Ag₃PSe₄ (P4̄3m) was studied in LDA, where its cell volume per atom equals 24.2 Å³/atom. Within AM05, InAlAu₄Sc₆ (I4/mmm) is found to have a cell volume per atom of 19.3 Å³/atom. GaSc₂Y₃N₆ (P4/mmm) was studied in PBEsol, where its cell volume per atom equals 12.7 Å³/atom. Within PBEsol, Al₂Ti₆C (P4/mmm) is found to have a cell volume per atom of 15.1 Å³/atom. Within PET-OMAD-S (machine-learned potential), Zn₄Cd₄S₇Se (P3m1) is found to have a cell volume per atom of 22.3 Å³/atom. Within HSE06, Ti₂Ru (I4/mmm) is found to have a cell volume per atom of 15.0 Å³/atom. SrBi2In2O7 (R32) was studied in MS-PBEl, where its cell volume per atom equals 20.6 Å³/atom. Within HSE06, Nb₂Hf₂CN₃ (P4mm) is found to have a cell volume per atom of 11.2 Å³/atom. Within r²SCAN, TiO₂-B (uniaxial [001] strain of +1.5%) is found to have a cell volume per atom of 12.0 Å³/atom. Measurements on unstrained TiO2 (P42/mnm) find a volume of 10.39 Å³/atom (300 K, diffraction). Within LDA, ZrKCsF₆ (P312) (biaxially strained by -4.5% in the (101̄0) plane) is found to have a cell volume per atom of 20.1 Å³/atom. Within r2SCAN+SOC, La₂SrO₂F₄ (I4/mmm) is found to have a cell volume per atom of 14.9 Å³/atom. PtPdH₆ (R3̄) was studied in r²SCAN, where its cell volume per atom equals 8.5 Å³/atom. Within r²SCAN, AlInHfY (P4mm) is found to have a cell volume per atom of 22.0 Å³/atom. In3GaPSb3 (Amm2) was studied in r²SCAN, where its cell volume per atom equals 31.2 Å³/atom. Within r²SCAN, W₂Pd₂TiHf (Imm2) is found to have a cell volume per atom of 17.0 Å³/atom. Within HSE06, NbZr₂CN (C2) is found to have a cell volume per atom of 13.9 Å³/atom. Within PET-MAD-S 1.6 (machine-learned potential), B₂NP (I4̄2d) (at 3 GPa) is found to have a cell volume per atom of 8.5 Å³/atom. Within r²SCAN, In₂Au₄PBi (I4/mmm) is found to have a cell volume per atom of 22.3 Å³/atom. HgSbP (P3m1) was studied in PBEsol, where its cell volume per atom equals 23.2 Å³/atom. Within PET-OMat-S+D3(BJ) (machine-learned potential), SO₂ (P2₁2₁2₁) (at 2 GPa) is found to have a cell volume per atom of 15.3 Å³/atom. In experiments on SO2 (Aea2) at ambient pressure, the volume is 18.45 Å³/atom (143 K, diffraction). ZnHf₃N (Pm3̄m) was studied in HISS+SOC, where its cell volume per atom equals 16.7 Å³/atom. Within HSE06, Cs₄Br₂IClF₄ (Amm2) is found to have a cell volume per atom of 32.8 Å³/atom. Within r²SCAN, Ga₂In₂AlAs₅ (Cm) is found to have a cell volume per atom of 24.9 Å³/atom. Within MACE-MPA-0+D3(BJ) (machine-learned potential), VMgO₂ (C2/m) (uniaxial [100] strain of +2%) is found to have a cell volume per atom of 10.4 Å³/atom.